Formula; Symmetry; Case; Functional; Remark; Result; measured
CoNi2InSb; P-6m2; -1.5% uniaxial strain along [1-100]; DFT-r2SCAN; -; volume 15 Å³ per atom; -
Si-I; -; -; DFT-PBEsol; -; bulk modulus 94 GPa; bulk modulus 98.8 GPa (diamond)
FeP₄; C222₁, #20; -; BLYP; -; volume 15 Å³ per atom; volume 14.13 Å³/atom (diffraction)
ordered AgAlS₁.₅Te₀.₅; C2, #5; -; SCAN; doubtful: it includes the strain energy of another functional's geometry; formation energy -0.8 eV per atom; -